{"compound": "trigonal C1 N1 Sc3 Sn1", "space_group": "P-3m1, #164", "system": "neutral missing Sc atom (next to 6 N), 36-atom cell", "method": "SCAN+rVV10", "remark": "doubtful", "density of states within about 0.4 eV of the Fermi level [states/eV per atom]": 0.323}
{"compound": "hexagonal As1 K1 Rb2", "space_group": "P63/mmc, #194", "system": "(0001) face, 10.7 Å film", "method": "LDA", "remark": "doubtful: the gap is so narrow that the bands may be crossed or inverted", "theoretical band gap [eV]": 0.11}
{"compound": "ilmenite NiTiO3", "measured": "ordered moment = 2.25 μB (powder, for Ni, neutron diffraction)", "method": "LDA+U", "remark": "not the ground state", "largest spin moment on one atom [μB]": 1.657}
{"compound": "Ta7Nb", "space_group": "I4/mmm", "system": "(100) surface, 9.3 Å film", "method": "LDA", "work function [eV]": 4.55}
{"compound": "monoclinic F8 Ge2 Zr1", "space_group": "C2/m, #12", "system": "Cl-for-F substitution (site 3 of 3), 1 in 32", "method": "LDA", "remark": "doubtful: it includes the strain energy of another functional's geometry", "substitution energy [eV]": 2.38}
{"compound": "hexagonal S1 Sc1", "space_group": "P63/mmc, #194", "system": "(11-20) face, 3.6 Å film", "method": "BEEF-vdW", "remark": "doubtful: it includes the strain energy of another functional's geometry", "surface energy [J/m²]": 0.84}
{"compound": "Pb3S2Se", "space_group": "C2/c", "method": "GAM", "remark": "doubtful: it includes the strain energy of another functional's geometry", "energy of formation [eV per atom]": -0.41}
{"compound": "orthorhombic Bi1 Cu3 Te4", "space_group": "Fmm2, #42", "method": "PET-OMAD-S (machine-learned potential)", "volume [Å³ per atom]": 28.0}
{"compound": "tetragonal Al2 Ni1 Ti1", "space_group": "P4/mmm, #123", "method": "HSE", "theoretical band gap [eV]": 0.00}
{"compound": "monoclinic Ca3 P3 S1 Te2 Y3", "space_group": "Cm, #8", "method": "MACE-MPA-0 (machine-learned potential)", "bulk modulus [GPa]": 54}
{"compound": "orthorhombic B2 C3 Tb2", "space_group": "Cmmm, #65", "method": "GGA-PBEsol", "energy of formation [eV per atom]": -0.41}
{"compound": "ZrS", "space_group": "P4/nmm", "system": "Sc substituting for Zr, 1 in 16", "method": "r²SCAN", "lattice constant a [Å]": 3.603, "lattice constant c [Å]": 5.542, "mean distance from the doped site to its 6 nearest neighbours [Å]": 2.639, "change in volume per atom [%]": -0.005}
{"compound": "tetragonal Mn1 Pt8", "space_group": "I4/mmm, #139", "system": "neutral Mn on the Pt site (next to 2 Mn and 10 Pt), 27-atom cell", "method": "GGA-PBEsol", "remark": "doubtful", "net spin moment of the cell [μB]": 16.67}
{"compound": "trigonal Co2 Cu4 Ni1 Pt1", "space_group": "P3m1, #156", "method": "GGA-PBEsol", "elastic constant C13 [GPa]": 117.5, "elastic constant C33 [GPa]": 326.7, "elastic constant C44 [GPa]": 53.16, "largest spin moment on one atom [μB]": 1.671, "Poisson's ratio (Hill average)": 0.331, "longitudinal speed of sound in a polycrystal [km/s]": 5.245}
{"compound": "cubic Al", "space_group": "P4132, #213", "method": "r²SCAN", "remark": "doubtful", "density of states within about 0.4 eV of the Fermi level [states/eV per atom]": 0.364}
{"compound": "orthorhombic Ca1 Rh1 Zn2", "space_group": "Cmcm, #63", "method": "LDA", "energy of formation [eV per atom]": -0.39}
{"compound": "CuSO4", "space_group": "P-42c", "system": "(101) surface, 3.9 Å film", "method": "HSEsol", "remark": "doubtful: this k-mesh is coarse for a metal", "electron affinity [eV]": 5.87}
{"compound": "CaCoMnGe2", "space_group": "I-4m2", "system": "(100) surface, 7.9 Å film", "method": "WC", "work function [eV]": 3.54}
{"compound": "orthorhombic Ba3 Ge2 In2", "space_group": "Immm, #71", "method": "PET-MAD-S 1.6 (machine-learned potential)", "volume [Å³ per atom]": 34.3}
{"compound": "monoclinic Pt3 S1 Se2 Te3", "space_group": "Cm, #8", "system": "isolated sheet, 2 layers", "method": "rVV10", "theoretical band gap [eV]": 0.00}
{"compound": "corundum-type Ti2O3", "method": "N12-SX", "density of states within about 0.4 eV of the Fermi level [states/eV per atom]": 0.106}
{"compound": "Ga2Al3PAs4", "space_group": "R3m", "system": "(11-20) surface, 4.0 Å film", "method": "SCAN+rVV10", "remark": "doubtful: it includes the strain energy of another functional's geometry", "surface energy [J/m²]": 0.75}
{"compound": "monoclinic La2 Mo1 O6", "space_group": "P21/c, #14", "measured": "La2 Mo1 O6 (I-42m): band gap = 3.65 eV (powder, absorption edge from reflection spectrum)", "method": "HSEsol", "theoretical widest gap near the Fermi level [eV]": 3.849, "theoretical gap between filled and empty levels [eV]": 3.849}
{"compound": "trigonal ordered Mg0.5Zn0.5S", "space_group": "P3m1, #156", "system": "(11-20) face, 7.8 Å film", "method": "HSE", "mean distance to the nearest neighbour [Å]": 2.319, "distance between the film's outermost nuclei [Å]": 6.262, "shortest distance between two atoms [Å]": 2.252}
{"compound": "triclinic Hf1 N8 Nb5 Ta2", "space_group": "P1, #1", "system": "neutral missing N atom (site 7 of 8), 32-atom cell, from the pure elements", "method": "r²SCAN", "defect formation energy [eV]": 3.29}
{"compound": "TiRu3Al2", "space_group": "P-3m1", "system": "(11-20) surface, 8.5 Å film", "method": "GGA-PBEsol", "work function [eV]": 4.76}
{"compound": "B33 ZrAl", "system": "Ta-for-Zr substitution, 1 in 12", "method": "r²SCAN+SOC", "remark": "doubtful: it includes the strain energy of another functional's geometry", "substitution energy [eV]": 0.67}
{"compound": "trigonal ordered In0.75Al0.25P0.5As0.5", "space_group": "P3m1, #156", "system": "neutral P on the Al site, 32-atom cell", "method": "HSE", "theoretical widest gap near the Fermi level [eV]": 0.252, "theoretical gap between filled and empty levels [eV]": 0.252}
{"compound": "monoclinic Ag1 Cu4 F8", "space_group": "C2/m, #12", "system": "neutral missing F atom (site 1 of 3), 26-atom cell, from the pure elements", "method": "r²SCAN", "defect formation energy [eV]": 3.34}
{"compound": "MgSc2RuC", "space_group": "P4/mmm", "system": "neutral Mg vacancy, 30-atom cell", "method": "HSE", "density of states within about 0.4 eV of the Fermi level [states/eV per atom]": 0.272}
{"compound": "triclinic S5 Ta3", "space_group": "P1, #1", "system": "As-for-S substitution (site 7 of 10), 1 in 20", "method": "PET-MAD-S 1.6 (machine-learned potential)", "substitution energy [eV]": 2.00}
{"compound": "monoclinic Ir2 Si1 Sr2", "space_group": "C2/c, #15", "system": "(010) face, 9.2 Å film", "method": "GGA-PBEsol", "work function [eV]": 2.99}